| formula | symmetry | case | method | volume per atom [Å³/atom] | expt. |
|---|---|---|---|---|---|
| cubic magnesium silicide | - | - | LAK | 21.0 | volume 21.22 Å³/atom (diffraction) |
| LaLuP2 | P4/mmm, #123 | ordering with P2/m symmetry, 67% of pairs unlike | DFT (r2SCAN) | 24.7 | - |
| Ir3Pt2Ni | C2/m, #12 | - | hybrid DFT (HSE06) | 13.9 | - |
| C14H10N4O4 | P-1, #2 | uniaxial strain ε = -1.6% along [100] | rVV10 | 10.1 | unstrained C14H10N4O4 (P-1): volume 10.53 Å³/atom (298 K, diffraction) |
| TaMo3S5Te3 | P3m1, #156 | - | r2SCAN+D3(BJ) | 20.8 | - |
| CdSc4Ir2 | R-3m, #166 | - | hybrid DFT (HSE06) | 19.8 | - |
| TaWV2S8 | Pmm2, #25 | spin-polarized, FM | rev-vdW-DF2 | 18.0 | - |
| xenon | Fm-3m, #225 | - | PET-OMAD-S+D3(BJ) (machine-learned potential) | 55.1 | - |